{"formula": "PaP2", "sg": "C2/m", "xc": "r2SCAN meta-GGA", "formation energy [eV per atom]": -0.92}
{"formula": "NaLiCa2F6", "sg": "No. 146", "xc": "r2SCAN meta-GGA", "formation energy [eV per atom]": -3.69}
{"formula": "Sm3Mg2N5S2", "sg": "P4/nmm", "xc": "r2SCAN+rVV10", "formation energy [eV per atom]": -1.44}
{"formula": "YPdSb", "sg": "No. 186", "xc": "DFT (PBE)", "formation energy [eV per atom]": -1.10}
{"formula": "Ag2InGaTe4", "sg": "No. 82", "xc": "HSE06 hybrid DFT", "formation energy [eV per atom]": -0.41}
{"formula": "Ba2Lu2O5", "sg": "Cmcm", "xc": "HSE06 hybrid DFT", "formation energy [eV per atom]": -3.11}
{"formula": "MgPt", "sg": "P213", "xc": "DFT (PBE)", "formation energy [eV per atom]": -0.70, "experiment": "formation enthalpy = -157 kJ/mol (give or take 0.022, at 298 K, by solution calorimetry)"}
{"formula": "KBaHgBi", "sg": "P4/nmm", "xc": "r2SCAN meta-GGA", "formation energy [eV per atom]": -0.75}
{"formula": "SrIr2Ga3", "sg": "No. 191", "xc": "r2SCAN meta-GGA", "formation energy [eV per atom]": -0.48}
{"formula": "Ni3(TeO3)2Br2", "sg": "No. 166", "xc": "r2SCAN+rVV10", "formation energy [eV per atom]": -0.96}
{"formula": "Co5NbO8", "sg": "No. 166", "xc": "r2SCAN meta-GGA", "formation energy [eV per atom]": -1.60}
{"formula": "KAgPtF6", "sg": "No. 156", "xc": "r2SCAN meta-GGA", "formation energy [eV per atom]": -1.90}
{"formula": "Tm3ScO6", "sg": "R3", "xc": "r2SCAN meta-GGA", "formation energy [eV per atom]": -3.92}
{"formula": "LaZnNS", "sg": "No. 160", "xc": "r2SCAN+rVV10", "formation energy [eV per atom]": -1.22}
{"formula": "CsCl-type lithium auride", "sg": "No. 221", "xc": "r2SCAN meta-GGA", "formation energy [eV per atom]": -0.53}
{"formula": "ThNi8Si4B", "sg": "No. 140", "xc": "r2SCAN meta-GGA", "formation energy [eV per atom]": -0.59}
{"formula": "LuHfSbO6", "sg": "P-31c", "xc": "r2SCANh", "formation energy [eV per atom]": -2.94}
{"formula": "K3TaS4", "sg": "No. 217", "xc": "HSE06 hybrid DFT", "formation energy [eV per atom]": -1.36}
{"formula": "LuBiSe3", "sg": "R3m", "xc": "r2SCAN+rVV10", "formation energy [eV per atom]": -1.23}
{"formula": "MoNi9", "sg": "No. 2", "xc": "DFT (PBE)", "formation energy [eV per atom]": -0.01}
{"formula": "Nb2O3I4", "sg": "No. 11", "xc": "r2SCAN+rVV10", "formation energy [eV per atom]": -1.64}
{"formula": "Ra3(O2)F4", "sg": "No. 71", "xc": "r2SCAN+rVV10", "formation energy [eV per atom]": -3.29}
{"formula": "Li3CuO3", "sg": "No. 136", "xc": "r2SCAN meta-GGA", "formation energy [eV per atom]": -1.33}
{"formula": "Sr2PdWO6", "sg": "No. 14", "xc": "r2SCAN+rVV10", "formation energy [eV per atom]": -2.46}
{"formula": "MgGa2Se4 (magnesium gallium selenide)", "sg": "No. 82", "xc": "r2SCAN+D3", "formation energy [eV per atom]": -0.93}
{"formula": "Cs2PoCl6", "sg": "No. 186", "xc": "r2SCAN+rVV10", "formation energy [eV per atom]": -1.70}
{"formula": "Li3CuI4", "sg": "No. 215", "xc": "r2SCAN meta-GGA", "formation energy [eV per atom]": -1.08}
{"formula": "Co3Fe6Ge3O16", "sg": "Cm", "xc": "r2SCAN+U", "formation energy [eV per atom]": -1.63}
{"formula": "NaCdP", "sg": "No. 194", "xc": "r2SCAN meta-GGA", "formation energy [eV per atom]": -0.40}
{"formula": "(C4H4N2)(C2N2S)2", "sg": "P-1", "xc": "r2SCAN+D4", "formation energy [eV per atom]": 0.34}
{"formula": "KSr2NbS5", "sg": "No. 140", "xc": "r2SCAN meta-GGA", "formation energy [eV per atom]": -1.74}
{"formula": "Li3Cr2MoO6", "sg": "No. 12", "xc": "r2SCAN meta-GGA", "formation energy [eV per atom]": -2.25}